DFT results

Task: estimate the r²SCAN+U result for alpha-Cu3V2O8.
Answer: volume 11.9 Å³/atom
In experiments on Cu3V2O8 (P-1), the volume is 11.98 Å³/atom (diffraction).